DFT results

formula; symmetry; system; theory; remark; EA [eV]; experimental value
zinc-blende SZn (110) surface; F4̄3m; 11.4 Å thin film; DFT-PBE; -; 3.61; electron affinity = 3.8 eV ((110) face, photoemission ionisation energy minus band gap)
SnSSe; P3m1; sheet, 2 layers; HSEsol; -; 5.09; -
rhombohedral Hg₃SeTe₄Zn₂ (112̄0) surface; R3m; 4.4 Å thin film; DFT (LDA); -; 3.55; -
orthorhombic MgN₄Sr₄Zn (100) surface; Cmmm; 5.4 Å thin film; HSE06@PBE; -; 2.56; -
In2SeS; P3m1; sheet, 4 layers; vdW-DF-C09; doubtful; 4.68; -
GeS₂Se₂Sn; -; 2D sheet; PBE+D3(BJ); -; 5.38; -
Sn4S2TeSe; -; sheet; DFT (LDA); doubtful; 3.90; -
orthorhombic GeTe₄Zr (110) surface; Cmc2₁; 11.5 Å thin film; DFT-PBE; -; 4.25; -
trigonal MgO₄Zn₃ (112̄0) surface; P3m1; 8.2 Å thin film; PBEsol+D3(BJ); -; 4.06; -
Al2PSb; P3m1; (11-20) surface, 4.1 Å film; PBE+D3(BJ); -; 3.79; -
monoclinic Al₂Ga₂O₈Si (001) surface; C2/m; 7.4 Å thin film; DFT-PBEsol; -; 5.02; -
GeSb₂Se₄; -; neutral Se_Ge in a sheet, 28 atoms per supercell; vdW-DF-C09; doubtful; 4.70; -
rhombohedral NaO₂Y (112̄0) surface; R3̄m; 5.1 Å thin film; HSE06@PBE; -; 1.74; -
orthorhombic AsGaIn₂P₂ (100) surface; Imm2; 8.3 Å thin film; HSE06@PBE; -; 3.71; -
SnGeSSe; R3m; (11-20) surface, 6.0 Å film; DFT-r2SCAN; -; 4.14; -
chalcopyrite MgN₂Si (110) surface; I4̄2d; 4.9 Å thin film; PW91; -; 3.06; -